Crystal	Space group	Functional	Cell volume per atom [A^3/atom]	measured
B2BaH2	No. 164	DFT (PBEsol)	10.9	-
famatinite-type InGa3P4	I-42m	DFT (PBEsol)	21.3	-
AsMo2P	No. 187	DFT (PBEsol)	14.9	-
Pt2Ga3	P-3m1	PW91	17.0	volume 15.95 Å³/atom (diffraction)
ClCsO3	No. 160	r2SCAN meta-GGA	19.4	volume 19.67 Å³/atom (298 K, diffraction)
AgAl	No. 198	EAM (force field)	17.5	AgAl (R-3m): volume 17.18 Å³/atom (diffraction)
ZnCdSe2	P-4m2	vdW-DF2	28.9	-
Mo2Al3	I4/mmm	PET-OMAD-S (machine-learned potential)	15.2	-